First-principles data

- tetragonal TlInTe2 (space group I4/mcm): vdW-DF2 lattice constant a 9.046 Å, lattice constant c 7.609 Å [lab value: a = 8.478, c = 7.186 Å (diffraction)]
- AuIn2 (space group Fm-3m): r2SCAN elastic constant C33 91.8 GPa, elastic constant C44 24.8 GPa, elastic constant C66 24.8 GPa
- AlB2-type yttrium diboride: PBEsol lattice constant c 3.826 Å [lab value: a = 3.298, c = 3.843 Å (hexagonal)]
- andradite (Ca3Fe2Si3O12): r²SCAN+D4 bulk modulus 157 GPa [lab value: bulk modulus = 159 GPa (andradite (garnet), single crystal, single-crystal X-ray diffraction)]
- szomolnokite (FeSO4·H2O) (space group No. 15): vdW-DF3-opt2 spin moment of Fe 3.32 μB
- zirconium silicon sulfide (space group No. 129): r2SCAN energy of formation -1.4 eV per atom
- alpha-CsCl (space group Pm-3m), on the r2SCAN+rVV10 structure: G0W0@r²SCAN calculated band gap 8.5 eV [lab value: band gap = 8.3 eV (CsCl type, mostly low-temperature values)]
- HgTe (space group F-43m): r²SCAN0 isotropic shear modulus 16.2 GPa, isotropic Young's modulus 43.5 GPa, isotropic Poisson's ratio 0.338, elastic constant C11 57.2 GPa, elastic constant C12 38.5 GPa, elastic constant C13 38.5 GPa [lab value: shear modulus = 14.7 GPa, Young's modulus = 39.4 GPa (290 K, Hill average from single-crystal stiffnesses), Poisson's ratio = 0.344 (isotropic average of measured elastic constants), C11 = 53.61 GPa (single crystal, 298 K), C12 = 36.76 GPa (single crystal, 290 K, ultrasonic)]
- KF (space group Fm-3m): r²SCAN-L volume 19 Å³ per atom [lab value: volume = 19.11 Å³/atom (diffraction)]
- Si2ON2 (space group Cmc21): r²SCAN+D3 calculated least direct gap 5.71 eV
- trinickel boride (space group No. 62): vdW-DF3-opt2 lattice constant a 5.149 Å, lattice constant b 6.599 Å, lattice constant c 4.374 Å [lab value: a = 5.227, b = 6.613, c = 4.39 Å (powder XRD, on the paper's own axes)]
- Bi2I4O13 (space group No. 19): r²SCAN+D4 calculated least direct gap 3.53 eV
- PrH2 (space group Fm-3m): RPBE lattice constant a 5.605 Å [lab value: a = 5.51 Å (fluorite, 298 K)]
- sylvite (potassium chloride): RPBE TO phonon at Γ 105 cm⁻¹ [lab value: zone-centre TO phonon = 143 cm⁻¹ (table mostly at 300 K)]
- BaCuSeF (space group No. 129): HSEsol calculated band gap 2.5 eV [lab value: band gap = 3.0 eV (298 K, bulk sample, undoped)]
- rhombohedral nickel subsulfide: AM05 longitudinal speed of sound 6.10 km/s, transverse speed of sound 3.20 km/s, Debye temperature 453 K